{"formula": "L11 PtCo", "sg": "R3̄m, #166", "xc": "DFT (LDA)", "density of electronic states g(E) within roughly 0.2 eV on either side of the Fermi level [states/eV per atom]": 1.065, "Fermi velocity averaged over the Fermi surface [10⁵ m/s]": 3.961, "near-E_F spin polarization [%]": -61.58, "maximum spin magnetic moment on a single atom [μ_B]": 1.827, "experiment": "PtCo (P4/mmm): ordered moment 1.7 μB (for Co, on a powder)"}
{"formula": "cubic RbPbBr3", "sg": "Pm-3m", "case": "on the lattice of CsPbBr3", "xc": "GW (G0W0 from PBE)", "theoretical smallest valence-to-conduction band gap at the same k-point [eV]": 2.484}
{"formula": "ordered PbS₀.₅Se₀.₅", "sg": "R3̄m, #166", "xc": "PW91", "average volume per atom [Å³ per atom]": 28.9}
{"formula": "SnSi₂Ge₃", "sg": "P3m1, #156", "case": "+1% biaxial strain parallel to (0001)", "xc": "DFT-PBEsol", "unit-cell edge length a [Å]": 4.089, "lattice constant c [Å]": 9.916, "theoretical density [g/cm^3]": 4.543, "average nearest-neighbor distance [Å]": 2.438, "shortest Ge–X distance (X in the first shell) [Å]": 2.386, "largest Ge–ligand distance in the first coordination shell [Å]": 2.643}
{"formula": "Heusler TiFe₂Sn", "case": "-2.4% biaxial strain parallel to (001)", "xc": "vdW-DF-cx", "density of electronic states g(E) within roughly 0.2 eV on either side of the Fermi level [states/eV per atom]": 0.298, "Fermi velocity averaged over the Fermi surface [10⁵ m/s]": 1.646, "strain energy per atom [meV/atom]": 21.54, "mean in-plane stress (negative in compression) [GPa]": -10.19}
{"formula": "ordered Sc₀.₅Ga₀.₅N", "sg": "P4/mmm, #123", "case": "at the lattice parameters of ScAlN₂", "xc": "DFT-PBEsol", "elastic tensor component C44 [GPa]": 162.7}
{"formula": "La2NiSiO6", "sg": "P4/mmm", "xc": "DFT-PBEsol", "remark": "not the ground state", "average volume per atom [Å³ per atom]": 10.8}
{"formula": "MgCuP", "sg": "P-62m", "xc": "PET-OMat-S (machine-learned potential)", "remark": "without LO-TO splitting", "ω_max(Γ) [cm^-1]": 320}